First-principles data

r2SCAN meta-GGA predicts that monoclinic Li3S2 (space group P2_1/c, No. 14) has a volume per atom of 16.8 Å3/atom. DFT (PBE) gives CsSiI3 (space group R3m) a volume per atom of 44.5 Å3/atom. r2SCAN+rVV10 gives rhombohedral TiHf2C2F2 (space group R-3m, No. 166) a volume per atom of 12.1 Å3/atom. r2SCAN meta-GGA predicts that orthorhombic AgTlTe (space group Pnma, No. 62) has a volume per atom of 28.5 Å3/atom. Experiment gives it a volume of 27.44 Å³/atom (diffraction). rev-vdW-DF2 gives tetragonal Rh2ThSi2 (space group I4/mmm, No. 139) a volume per atom of 17.1 Å3/atom. r2SCAN+rVV10 gives monoclinic TaRbOCl4 (space group C2, No. 5) a volume per atom of 24.3 Å3/atom. r2SCAN meta-GGA predicts that orthorhombic Sn2Na7H (space group Cmcm, No. 63) has a volume per atom of 25.1 Å3/atom. r2SCAN+rVV10 predicts that CsTlF2 (space group P4mm) has a volume per atom of 23.4 Å3/atom. r2SCAN meta-GGA predicts that SrLa2H4O2 (space group I4/mmm) has a volume per atom of 16.3 Å3/atom. r2SCAN meta-GGA predicts that Li5B4 (space group P-3m1) has a volume per atom of 12.8 Å3/atom. DFT (PBEsol) gives cubic PbMgLi2 (space group F-43m, No. 216) a volume per atom of 20.1 Å3/atom. When PbMgLi2 (Fm-3m) is measured, the volume is 19.49 Å³/atom (diffraction). DFT (PBEsol) predicts that rhombohedral CoAc5Se4 (space group R-3m, No. 166) has a volume per atom of 29.8 Å3/atom.